{"formula": "InS (indium monosulfide)", "sg": "Pnnm", "case": "+1.5% [001] uniaxial strain", "measured": "InS (Pnnm): a = 4.443, b = 10.642, c = 3.94 Å (diffraction, on the paper's own axes); unstrained InS (orthorhombic, Pnnm): density 5.2 g/cm³ (298 K)", "xc": "HSE06", "lattice constant a [Å]": 4.836, "lattice constant b [Å]": 10.56, "lattice constant c [Å]": 4.014, "density [g/cm³]": 4.758, "mean distance to the nearest neighbour [Å]": 2.514, "shortest distance from In to its first shell of neighbours [Å]": 2.514}
{"formula": "CeCuHf2N4", "sg": "Cmcm", "case": "+0.8% biaxial strain in the (001) plane", "xc": "PBEsol", "lattice constant a [Å]": 3.265, "lattice constant b [Å]": 10.84, "lattice constant c [Å]": 10.95, "density [g/cm³]": 10.57, "mean distance to the nearest neighbour [Å]": 2.081, "shortest distance from Hf to its first shell of neighbours [Å]": 2.100}
{"formula": "Pt₅Cu", "sg": "P-62m", "xc": "PBEsol", "lattice constant a [Å]": 4.712, "lattice constant c [Å]": 4.553, "density [g/cm³]": 19.70, "mean distance to the nearest neighbour [Å]": 2.721}
{"formula": "BaAgN", "sg": "C2/c", "case": "+1.2% uniaxial strain along [010]", "xc": "r²SCAN", "lattice constant a [Å]": 15.22, "lattice constant b [Å]": 5.895, "lattice constant c [Å]": 9.465, "density [g/cm³]": 6.277, "mean distance to the nearest neighbour [Å]": 2.326, "shortest distance from Ba to its first shell of neighbours [Å]": 2.762}
{"formula": "BaRu₂Ga₅", "sg": "Immm", "case": "(001) in-plane biaxial strain of -0.5%", "xc": "r²SCAN", "lattice constant a [Å]": 4.272, "lattice constant b [Å]": 7.082, "lattice constant c [Å]": 10.99, "density [g/cm³]": 6.869, "mean distance to the nearest neighbour [Å]": 2.567, "shortest distance from Ga to its first shell of neighbours [Å]": 2.357}
{"formula": "MnAl₂Ge", "sg": "Cmcm", "case": "(010) in-plane biaxial strain of -3%", "xc": "PBEsol", "lattice constant a [Å]": 3.709, "lattice constant b [Å]": 7.923, "lattice constant c [Å]": 7.644, "density [g/cm³]": 5.367, "mean distance to the nearest neighbour [Å]": 2.435, "shortest distance from Al to its first shell of neighbours [Å]": 2.480}
{"formula": "CdSnO₂", "sg": "Pmn2₁", "case": "+1.5% [010] uniaxial strain", "xc": "r²SCAN+rVV10", "lattice constant a [Å]": 3.262, "lattice constant b [Å]": 11.46, "lattice constant c [Å]": 3.341, "density [g/cm³]": 6.994, "mean distance to the nearest neighbour [Å]": 2.246, "shortest distance from Sn to its first shell of neighbours [Å]": 2.163}
{"formula": "KAgO₂", "sg": "Pmmm", "xc": "HSE06", "lattice constant a [Å]": 2.974, "lattice constant b [Å]": 3.668, "lattice constant c [Å]": 5.898, "density [g/cm³]": 4.619, "mean distance to the nearest neighbour [Å]": 2.211, "shortest distance from Ag to another atom [Å]": 1.994}
{"formula": "FeC₄O₄", "sg": "Ibam", "case": "-1% [100] uniaxial strain", "xc": "r²SCAN+rVV10", "lattice constant a [Å]": 6.548, "lattice constant b [Å]": 13.64, "lattice constant c [Å]": 5.428, "density [g/cm³]": 2.300, "mean distance to the nearest neighbour [Å]": 1.222, "shortest distance from O to its first shell of neighbours [Å]": 1.151}
{"formula": "Zr₄SnC₂Se", "sg": "P-6m2", "case": "(0001) in-plane biaxial strain of -0.75%", "xc": "r²SCAN", "lattice constant a [Å]": 3.404, "lattice constant c [Å]": 13.68, "density [g/cm³]": 7.098, "mean distance to the nearest neighbour [Å]": 2.476, "shortest distance from Zr to its first shell of neighbours [Å]": 2.318, "longest distance from Zr to its first shell of neighbours [Å]": 2.322}
{"formula": "RuCo₅Al₄", "sg": "P4/mmm", "case": "at p = 5 GPa", "xc": "PBEsol", "lattice constant a [Å]": 2.750, "lattice constant c [Å]": 14.70, "density [g/cm³]": 7.523, "mean distance to the nearest neighbour [Å]": 2.426, "mean distance from the Ru site to its 8 nearest neighbours [Å]": 2.525}
{"formula": "SrMoW₅S₈", "sg": "P1", "case": "at p = 10 GPa", "xc": "r²SCAN", "lattice constant a [Å]": 6.373, "lattice constant b [Å]": 6.378, "lattice constant c [Å]": 6.387, "density [g/cm³]": 8.707, "mean distance to the nearest neighbour [Å]": 2.417, "shortest distance from Sr to its first shell of neighbours [Å]": 2.755}
{"formula": "ordered Mg₀.₂₅Cd₀.₇₅Te", "sg": "I-42m", "xc": "HSE06", "lattice constant a [Å]": 6.534, "lattice constant c [Å]": 13.08, "density [g/cm³]": 5.186, "mean distance to the nearest neighbour [Å]": 2.813, "shortest distance from Cd to its first shell of neighbours [Å]": 2.841, "longest distance from Cd to its first shell of neighbours [Å]": 2.843}
{"formula": "TiRu₃Al₅", "sg": "Imm2", "case": "at p = 10 GPa", "xc": "r²SCAN", "lattice constant a [Å]": 4.106, "lattice constant b [Å]": 11.97, "lattice constant c [Å]": 5.745, "density [g/cm³]": 5.718, "mean distance to the nearest neighbour [Å]": 2.461, "shortest distance from Ti to its first shell of neighbours [Å]": 2.439}
{"formula": "Mg₂VO₃", "sg": "Immm", "case": "-1% [010] uniaxial strain", "xc": "HSE06", "lattice constant a [Å]": 2.972, "lattice constant b [Å]": 4.211, "lattice constant c [Å]": 9.063, "density [g/cm³]": 4.321, "mean distance to the nearest neighbour [Å]": 2.088, "shortest distance from O to its first shell of neighbours [Å]": 2.080}
{"formula": "Sr2Ti2O5", "sg": "P4/mmm", "xc": "r²SCAN", "lattice constant a [Å]": 3.920, "lattice constant c [Å]": 7.628, "density [g/cm³]": 4.972, "mean distance to the nearest neighbour [Å]": 2.123}
{"formula": "Pt₂CoRu₅Al₈", "sg": "I4/mmm", "xc": "r²SCAN", "lattice constant a [Å]": 4.234, "lattice constant c [Å]": 23.65, "density [g/cm³]": 9.166, "mean distance to the nearest neighbour [Å]": 2.549, "shortest distance from Al to its first shell of neighbours [Å]": 2.515, "longest distance from Al to its first shell of neighbours [Å]": 3.238}
{"formula": "rhombohedral double perovskite Ba₂BiTaO₆", "case": "at p = 12 GPa", "xc": "PBEsol", "lattice constant a [Å]": 5.955, "lattice constant c [Å]": 14.07, "density [g/cm³]": 8.769, "mean distance to the nearest neighbour [Å]": 2.120, "shortest distance from Ba to its first shell of neighbours [Å]": 2.581, "longest distance from Ba to its first shell of neighbours [Å]": 2.581}
{"formula": "Y5PAs4", "sg": "Immm", "xc": "r²SCAN", "lattice constant a [Å]": 4.097, "lattice constant b [Å]": 5.797, "lattice constant c [Å]": 20.49, "density [g/cm³]": 5.289, "mean distance to the nearest neighbour [Å]": 2.886, "shortest distance from P to its first shell of neighbours [Å]": 2.860}
{"formula": "LaNi₂In", "sg": "Pmma", "xc": "r²SCAN", "lattice constant a [Å]": 5.271, "lattice constant b [Å]": 4.100, "lattice constant c [Å]": 7.159, "density [g/cm³]": 7.967, "mean distance to the nearest neighbour [Å]": 2.610, "shortest distance from Ni to another atom [Å]": 2.554}
{"formula": "LiO₂ (lithium superoxide)", "sg": "Pa-3", "case": "at p = 5 GPa", "xc": "r²SCAN", "lattice constant a [Å]": 4.658, "density [g/cm³]": 2.559, "mean distance to the nearest neighbour [Å]": 1.565, "shortest distance from O to its first shell of neighbours [Å]": 1.338, "longest distance from O to its first shell of neighbours [Å]": 1.338, "change in volume [%]": -6.912}
{"formula": "K2Ga2As3", "sg": "P21/c", "measured": "a = 13.782, b = 6.739, c = 15.644 Å (diffraction structure determination, on the paper's own axes)", "xc": "HSE06", "lattice constant a [Å]": 13.85, "lattice constant b [Å]": 6.784, "lattice constant c [Å]": 15.78, "density [g/cm³]": 3.964, "mean distance to the nearest neighbour [Å]": 2.699, "β of the conventional cell [°]": 90.31}
{"formula": "MoRu₆", "sg": "C2/m", "case": "(001) in-plane biaxial strain of -1.6%", "xc": "r²SCAN", "lattice constant a [Å]": 8.417, "lattice constant b [Å]": 3.746, "lattice constant c [Å]": 6.129, "density [g/cm³]": 12.20, "mean distance to the nearest neighbour [Å]": 2.646, "shortest distance from Mo to its first shell of neighbours [Å]": 2.666}
{"formula": "Ga2GeO5", "sg": "Pnnm", "case": "at 20 GPa", "measured": "Ga2GeO5 (Pnnm) at ambient pressure: density 4.98 g/cm³", "xc": "r²SCAN", "lattice constant a [Å]": 7.632, "lattice constant b [Å]": 8.019, "lattice constant c [Å]": 5.743, "density [g/cm³]": 5.520, "mean distance to the nearest neighbour [Å]": 1.769, "shortest distance from Ga to its first shell of neighbours [Å]": 1.831}
{"formula": "Sc₈ZrN₆", "sg": "R-3", "case": "at p = 1.5 GPa", "xc": "r²SCAN", "lattice constant a [Å]": 5.557, "lattice constant c [Å]": 23.67, "density [g/cm³]": 4.210, "mean distance to the nearest neighbour [Å]": 2.189}
{"formula": "CSe2", "sg": "R-3c", "xc": "r²SCAN+rVV10", "lattice constant a [Å]": 12.36, "lattice constant c [Å]": 15.76, "density [g/cm³]": 3.251, "mean distance to the nearest neighbour [Å]": 1.696, "shortest distance from C to another atom [Å]": 1.693}
{"formula": "Ta₂RhAuCo₂Cd₂", "sg": "P-4m2", "case": "(110) in-plane biaxial strain of +3%", "xc": "PBEsol", "lattice constant a [Å]": 4.130, "lattice constant c [Å]": 14.80, "density [g/cm³]": 13.23, "mean distance to the nearest neighbour [Å]": 2.718, "shortest distance from Co to its first shell of neighbours [Å]": 2.638, "longest distance from Co to its first shell of neighbours [Å]": 2.999}
{"formula": "In₄AlPSb₄", "sg": "R3m", "xc": "r²SCAN", "lattice constant a [Å]": 4.485, "lattice constant c [Å]": 55.25, "density [g/cm³]": 5.197, "mean distance to the nearest neighbour [Å]": 2.720}
{"formula": "Fe₄CoPd₂Ni", "sg": "P4/mmm", "xc": "PBEsol", "lattice constant a [Å]": 5.135, "lattice constant c [Å]": 3.641, "density [g/cm³]": 9.578, "mean distance to the nearest neighbour [Å]": 2.556}
{"formula": "HfTiIr₄Zn₂", "sg": "I-4m2", "case": "(001) in-plane biaxial strain of +0.8%", "xc": "r²SCAN", "lattice constant a [Å]": 6.223, "lattice constant c [Å]": 12.33, "density [g/cm³]": 15.67, "mean distance to the nearest neighbour [Å]": 2.663, "shortest distance from Zn to its first shell of neighbours [Å]": 2.652, "longest distance from Zn to its first shell of neighbours [Å]": 3.141}
{"formula": "TiCo₄Al₃", "sg": "P4/mmm", "case": "(110) in-plane biaxial strain of +2.4%", "xc": "r²SCAN", "lattice constant a [Å]": 5.671, "lattice constant c [Å]": 2.992, "density [g/cm³]": 6.296, "mean distance to the nearest neighbour [Å]": 2.468, "shortest distance from Co to its first shell of neighbours [Å]": 2.466, "longest distance from Co to its first shell of neighbours [Å]": 2.535}
{"formula": "Ca₂PtRhSi₂", "sg": "P2₁/m", "case": "(001) in-plane biaxial strain of +0.75%", "xc": "r²SCAN", "lattice constant a [Å]": 7.305, "lattice constant b [Å]": 4.078, "lattice constant c [Å]": 8.062, "density [g/cm³]": 6.007, "mean distance to the nearest neighbour [Å]": 2.632, "shortest distance from Pt to its first shell of neighbours [Å]": 2.466}